Computed values

Task: estimate the PBE+D3(BJ) result for AlCuF<sub>4</sub> (Cmmm, No. 65).
Answer: unit-cell parameter a 6.831 Å, unit-cell parameter b 7.450 Å, lattice constant c 2.860 Å, volumetric mass density 3.799 g cm⁻³, ⟨d<sub>NN</sub>⟩ 1.876 Å and minimum first-shell distance around Cu 2.171 Å

Q: What does PBE+D3 give for cubic Ge<sub>2</sub>In<sub>2</sub>O<sub>7</sub>?
A: The calculated bandgap is 1.5 eV.
In the lab, Ge2In2O7 (C2/m) shows a band gap of 4.43 eV.

Q: What does r2SCAN give for MnO2 (P42nm) (at 4 GPa)?
A: The orientationally averaged effective hole mass (harmonic average) is 1.694 m0 and the largest local magnetic moment (spin contribution) is 2.369 μ_B.
Measurements on MnO2 (P42/mnm) at ambient pressure find an ordered moment of 2.34 μB (for Mn).

Q: What does r2SCAN give for S<sub>2</sub>Zr (I4<sub>1</sub>/amd, No. 141) (remark: doubtful: it includes the strain energy of another functional's geometry)?
A: The energy relative to the P21/c phase is 42.93 meV/atom.

Task: estimate the PBE result for Ag (I4/mmm, No. 139).
Answer: volumetric mass density 9.966 g cm⁻³, ⟨d<sub>NN</sub>⟩ 2.863 Å, unit-cell parameter a 3.397 Å, lattice constant c 3.116 Å and mean distance between the silver site and the 14 closest atoms 3.051 Å
Experiment gives Ag (Fm-3m) a density of 10490 kg/m³, or 10.49 g/cm³ (>99% pure).

Task: estimate the PET-OMat-S (machine-learned potential) result for AgTa (Cmmm, No. 65) (remark: without LO-TO splitting).
Answer: maximum zone-center phonon frequency (no LO-TO splitting) 159 cm⁻¹

Task: estimate the PBEsol result for AsBiO<sub>6</sub>Ru<sub>2</sub> (R3, No. 146) ((0001) plane strained biaxially by +1%).
Answer: strain component in the direction normal to (0001) -1.059 %

Q: What does PBEsol give for CsMo<sub>2</sub>O<sub>8</sub>V (P-3m1, No. 164) (2 GPa)?
A: The largest local magnetic moment (spin contribution) is 1.510 μ_B.

Task: estimate the r2SCAN result for MoReTe<sub>4</sub> (P-6m2, No. 187) (remark: doubtful).
Answer: density of states N(E) averaged over approximately E<sub>F</sub> ± 0.2 eV 0.326 states/eV per atom and largest local magnetic moment (spin contribution) 0.868 μ_B

Q: What does PBEsol+D3(BJ) give for CdPbS<sub>2</sub> (P4/mmm, No. 123) (4 GPa)?
A: The V/N is 21 A^3/atom.

Q: What does PET-OMat-S (machine-learned potential) give for CoCuNi (P3m1, No. 156) ((10-10) plane strained biaxially by -1.5%)?
A: The V/N is 11 A^3/atom.

Q: What does GLLB-SC give for ordered AlSe<sub>0.5</sub>S<sub>0.5</sub> (P3m1, No. 156) ((0001) plane strained biaxially by +4.5%)?
A: The calculated bandgap is 2.1 eV.